Computed values

With DFT-PBE, we obtain for rutile-type PdF2 (P42/mnm) a volume of 14.1 Å³ per atom. In experiments on it, the volume is 13.64 Å³/atom (diffraction). With DFT-PBEsol, we obtain for tetragonal Au1 Cu4 Ga4 Ni1 (P4mm) a volume of 13.5 Å³ per atom.